Simulation summary

We ran DFT-PBE on ordered GaP0.25As0.75 [Amm2, #38] and found that its a-axis length is 4.021 Å, its unit-cell parameter b is 8.043 Å, its c-axis lattice parameter is 11.37 Å, its volumetric mass density is 4.830 g/cm3, its average nearest-neighbor distance is 2.439 Å and its smallest first-neighbour distance of phosphorus is 2.411 Å.
We ran PET-OMAD-S (machine-learned potential) on GePd2Pt2Si3 [Pm, #6] (-0.5% equibiaxial strain in (001)) and found that its E(ε) − E(0) is 0.516 meV per atom and its mean in-plane stress σ_∥ (positive = tensile) is -1.095 GPa.
When cuprite dicopper oxide (+2.4% equibiaxial strain in (001)) is calculated with rigid-ion Morse (force field), the E(ε) − E(0) is -1.237 meV per atom and the mean in-plane stress σ_∥ (positive = tensile) is -0.661 GPa.
When HfSi4TaW2 [Pm, #6] is calculated with DFT-r2SCAN, the atomic volume is 15.1 Å3/atom.
We ran PBE+D3 on WZ gallium(III) arsenide and found that its calculated E_g is 0.29 eV. Experimentally, GaAs (zincblende, F-43m) has a band gap of 1.42 eV (300 K, spectroscopic ellipsometry).
When Ta2NbC3 [P-6m2] (-2% uniaxial strain along [0001]) is calculated with r²SCAN+rVV10, the calculated E_g is 0.00 eV.
We ran DFT-PBEsol on ordered Sc0.5In0.5N [P3m1, #156] (under biaxial strain of +1.5% in the (0001) plane, other dimensions fixed) and found that its lowest zone-center optical phonon frequency (negative if imaginary) is 124.7 1/cm and its ⟨ε_∞⟩ is 7.120.
When cubic potassium bismuthide is calculated with DFT-PBE, the bulk modulus is 12 GPa.